Calculated properties

## Na2H4NiSe2O10 (space group No. 2), -1% biaxial strain in the (100) plane
r2SCAN0 results
largest spin moment on one atom: 1.794 μB

## lithium calcium vanadium oxide (LiCa3VO6) (space group No. 167)
r2SCAN results
largest spin moment on one atom: 0.000 μB

## SbNiO3 (space group R3)
r2SCAN results
largest spin moment on one atom: 1.655 μB

## copper manganese vanadium oxide (CuMnVO4) (space group No. 63)
PBE+U results
largest spin moment on one atom: 4.590 μB

## cobalt platinum oxide (Co2PtO4) (space group No. 74)
HSE03 results
remark: not the ground state
largest spin moment on one atom: 2.607 μB

## MnPSe3 (space group No. 148)
rev-vdW-DF2 results
largest spin moment on one atom: 4.119 μB
measured: ordered moment = 4.666 μB (layered rhombohedral, powder, for Mn, 15 K, neutron magnetic PDF)

## layered Li2MnO3 (space group C2/m), +0.75% uniaxial strain along [100]
RPBE results
remark: not the ground state
largest spin moment on one atom: 2.661 μB
measured: unstrained Li2MnO3 (C2/m): ordered moment = 2.345 μB (for Mn, 6 K, neutron powder diffraction)

## KFeP3O9 (space group No. 146)
PBE+U results
largest spin moment on one atom: 3.770 μB

## Cu2FeSnS4 (space group Fmm2)
PBE0 results
largest spin moment on one atom: 3.412 μB

## cesium cadmium manganese fluoride (CsCdMnF6) (space group No. 74)
PBE+U results
largest spin moment on one atom: 3.810 μB

## calcium manganese fluoride (Ca2MnF6) (space group No. 64)
PBE+U results
largest spin moment on one atom: 4.650 μB

## BeMnAsCl (space group Cm)
rev-vdW-DF2 results
largest spin moment on one atom: 3.987 μB